Ta2Ru2VN5 (space group P-6m2) by DFT-LDA (remark: doubtful: it includes the strain energy of another functional's geometry) -> E_f -0.66 eV/atom
Al5C3N (space group P63mc), +3% biaxial strain in the (10-10) plane, other dimensions held by DFT (PBEsol) -> E_strained − E_unstrained 24.60 meV/atom, average of the two in-plane principal stresses (tension taken as positive) 10.88 GPa
zinc blende cadmium(II) telluride, -2% biaxial strain in the (110) plane by DFT (PBEsol) -> lowest zone-center optical phonon frequency (negative if imaginary) 145.1 cm^-1, directionally averaged lattice thermal conductivity κL at 300 K 5.729 W/(m K), average lattice thermal conductivity of the isotopically pure crystal at 300 K 5.864 W/(m K); vs measured: unstrained CdTe (F-43m): thermal conductivity 5.714 W/(m K) (295 K, photopyroelectric)
HfMo5 (space group P4/mmm) by r2SCAN meta-GGA -> intrinsic resistivity at 300 K 6.5 uOhm cm